With an optimally tuned hybrid, we obtain for monoclinic NdGaTe₂ in #11 (remark: 4f levels left out) a computed band gap of 1.3 eV.
Experimentally, Ti3GaO (Cmcm) has a band gap of 0 eV (metallic, no gap). Calculations on orthorhombic Ti₃GaO in #63 with LDA yield a computed band gap of 0.0 eV.
In experiments on Na2SnO3 (C2/c), the band gap is 4.2 eV (powder, diffuse reflectance at room temperature). Calculations on monoclinic sodium metastannate in #12 with HSE06 yield a computed band gap of 4.4 eV.
Calculations on BeSiAsP in I212121 with r2SCAN+rVV10 yield a computed band gap of 1.1 eV.
Calculations on monoclinic NdBi₂TiNbO₉ in #4 with r2SCAN (remark: 4f levels left out) yield a computed band gap of 3.0 eV.
Calculations on trigonal Al₄C₂SeS in #156 with HSE06 yield a computed band gap of 3.4 eV.
Experimentally, BaCu2S2 (Pnma) has a band gap of 2.3 eV (α). With HSE06, we obtain for alpha-BaCu₂S₂ a computed band gap of 2.0 eV.
With r2SCAN+rVV10, we obtain for hexagonal Rb₂Se₂ in #189 a computed band gap of 1.2 eV.
With HSE06, we obtain for cubic Gd₃InO₆ in #206 a computed band gap of 3.6 eV.
With HSE06, we obtain for Mg2SnF6 in P-31m a computed band gap of 5.6 eV.
With DD-r2SCANH with spin-orbit coupling, we obtain for tetragonal MgSiSb₂ in #122 a computed band gap of 1.4 eV.
As measured, ZnMoO4 (P2/c) has a band gap of 3.22 eV (wolframite). With an optimally tuned hybrid with spin-orbit coupling, we obtain for monoclinic zinc molybdate in #13 a computed band gap of 4.0 eV.